When Ba2In3Sn (space group Cm) (lattice fixed to that of Sr2In3Sn) is calculated with HSE06, the computed E_gap is 0.00 eV.
We ran r²SCAN on Cr3Hf2Mn (space group R-3m) (uniaxial [11-20] strain of +1.2%) and found that its frequency of the lowest Γ-point optical mode (negative values denote imaginary frequencies) is 159.4 cm-1.
We ran HISS on Cl6LiRbTe (space group P312) and found that its bulk elastic modulus is 13 GPa.
When BiGaGe2Te5 (space group Cm) (lattice fixed to that of Ge2BiSbTe5) is calculated with PBEsol (remark: doubtful: the gap is so narrow that the bands may be crossed or inverted), the computed E_gap is 0.06 eV.
We ran PBEsol on Ga2MgSi2 (space group I4/mmm) (remark: without LO-TO splitting) and found that its ω_max(Γ) is 278 cm-1.
When Hf3SSe2Te3 (space group P3m1) (-4.5% biaxial strain parallel to (0001)) is calculated with r2SCAN+D3(BJ), the N(E) within ~0.2 eV of E_F is 0.245 states/eV per atom, the elastic strain energy is 42.85 meV/atom and the mean biaxial stress (tension positive) is -6.190 GPa.
We ran PBEsol on Mg2SiO4 (space group Fd-3m) (+3% uniaxial strain along [111]) and found that its frequency of the lowest Γ-point optical mode (negative values denote imaginary frequencies) is 192.6 cm-1, its Tr(κ_L)/3 at 300 K is 24.90 W/mK, its κ_lat ⊥ c at 300 K is 25.26 W/mK, its phonon thermal conductivity along the c-axis at 300 K is 24.19 W/mK and its average lattice thermal conductivity of the isotopically pure crystal at 300 K is 25.52 W/mK. When unstrained Mg2SiO4 (forsterite, Pnma) is measured, the thermal conductivity is 5.06 W/(m K), the thermal conductivity is 3 W/(m K) (ceramic, 298 K) and the thermal conductivity is 3 W/(m K) (ceramic, approximate typical value).
When α-hafnium (-1% biaxial strain parallel to (10-10)) is calculated with PBEsol, the computed E_gap is 0.00 eV. When unstrained Hf (hcp, P63/mmc) is measured, the band gap is 0 eV (a metal, no gap).
We ran LDA on BiGaTe2 (space group R-3m) and found that its median of the optical transition energies is 1.258 eV.
We ran rev-vdW-DF2 on KAlS2 (space group I-42d) and found that its Voigt–Reuss–Hill shear modulus is 13.07 GPa, its Young's modulus E in the Hill approximation is 34.84 GPa, its C11 is 86.53 GPa, its C12 is 27.74 GPa and its C13 is 24.33 GPa.
We ran HSE06 on SnSi11 (space group P3m1) (on the lattice of GeSi11) and found that its computed E_gap is 0.00 eV.
We ran PBEsol on Cd2La3Zn (space group P4/mmm) and found that its heat of formation is -0.30 eV/atom.
When C2F6O3 (space group P-1) (at 6 GPa) is calculated with PET-OMat-S+D3(BJ) (machine-learned potential), the frequency of the lowest Γ-point optical mode (negative values denote imaginary frequencies) is 59.69 cm-1.
When AsGa5PSb3 (space group R3m) (-0.8% biaxial strain parallel to (10-10)) is calculated with r²SCAN, the V/N is 25.6 Å³/atom.
We ran PBEsol on Be4Cd3Se8Zn (space group P1) and found that its electron band mass is 0.15 mₑ.
When HfMoPdTi (space group F-43m) is calculated with MS1, the heat of formation is -0.46 eV/atom.
When GaIn3Se3Te (space group Pm) is calculated with r²SCAN, the directionally averaged hole effective mass (harmonic mean) is 0.735 mₑ and the largest normal-mode wavenumber at the simulation cell's Brillouin-zone center is 245.6 cm-1.
When Al6AsP5 (space group C222) (at p = 3 GPa) is calculated with HSE06, the computed E_gap is 2.10 eV.
We ran HSE06 on monoclinic zirconia (space group P2_1/c) and found that its computed minimum direct band gap is 5.227 eV. Experiment gives it a smallest direct gap of 5.3 eV (monoclinic, electron energy loss spectroscopy).
We ran Stillinger-Weber (force field) on Cd3HgS6Zn2 (space group P3m1) (remark: without LO-TO splitting) and found that its ω_max(Γ) is 445 cm-1.
When BaCaGe4Se10 (space group P1) is calculated with r²SCAN, the heat of formation is -0.74 eV/atom.
When BaPb2 (space group P-3m1) is calculated with r²SCAN, the V/N is 38.0 Å³/atom.
When BeSeTe3Zn3 (space group Amm2) is calculated with r²SCAN, the cell length a is 4.163 Å, the lattice constant b is 8.327 Å, the lattice constant c is 11.79 Å, the calculated density is 5.419 g/cc, the ⟨d_NN⟩ is 2.461 Å and the mean separation ⟨d⟩ between zinc and its 4 closest neighbors is 2.580 Å.
When ordered PdIn0.5Ga0.5 (space group P4/mmm) is calculated with r²SCAN, the free-carrier plasma energy averaged over all directions is 7.327 eV, the bare in-plane plasma frequency ω_p,ab is 7.603 eV, the direction-averaged ρλ is 9.293 10⁻¹⁶ Ω m², the ρλ figure of merit for basal-plane transport is 8.509 10⁻¹⁶ Ω m² and the ρλ along the c-axis is 11.39 10⁻¹⁶ Ω m².
When CaPtWO6 (space group P312) is calculated with PET-OMat-S (machine-learned potential) (remark: without LO-TO splitting), the ω_max(Γ) is 727 cm-1.
We ran OFR2 on Ca2Ge5Mg2Si (space group Pm) (remark: doubtful: it includes the strain energy of another functional's geometry) and found that its heat of formation is -0.21 eV/atom.
We ran r²SCAN on F3Na3O3W (space group R3) and found that its frequency of the lowest Γ-point optical mode (negative values denote imaginary frequencies) is 129.5 cm-1, its average electronic part of the relative permittivity is 2.391, its long-wavelength refractive index n_∞ averaged over polarisation directions is 1.546 and its extraordinary minus ordinary refractive index is -0.082.
We ran r²SCAN on Cu4Ti3 (space group I4/mmm) (-2% biaxial strain parallel to (001)) and found that its cell length a is 3.052 Å, its lattice constant c is 20.24 Å, its calculated density is 7.008 g/cc, its ⟨d_NN⟩ is 2.550 Å, its shortest Ti–X distance (X in the first shell) is 2.595 Å and its longest Ti–X distance (X = first-shell neighbor) is 3.217 Å. In the lab, unstrained Cu4Ti3 (tetragonal, I4/mmm) shows a = 3.13, c = 19.94 Å.
When rock-salt NaBr (space group Fm-3m) (+1% uniaxial strain along [110]) is calculated with PBEsol, the electron band mass is 0.31 mₑ.
We ran HSE06 on B20 NiSi (space group P213) (-2% biaxial strain in the (001) plane) (remark: without LO-TO splitting) and found that its ω_max(Γ) is 393 cm-1. As measured, NiSi (Pnma) has a highest zone-centre phonon of 398 cm⁻¹ (film, Raman scattering at room temperature).
When TiSn3S3Se5 (space group P3m1) (-0.8% uniaxial strain along [1-100]) is calculated with HISS (remark: doubtful: the cells may differ in a second way, such as a distortion that only some of them made, so their differences needn't come from the stated change), the computed minimum direct band gap is 1.430 eV.
We ran r²SCAN on KLiO4Zn3 (space group Cm) and found that its ε_s is 10.3.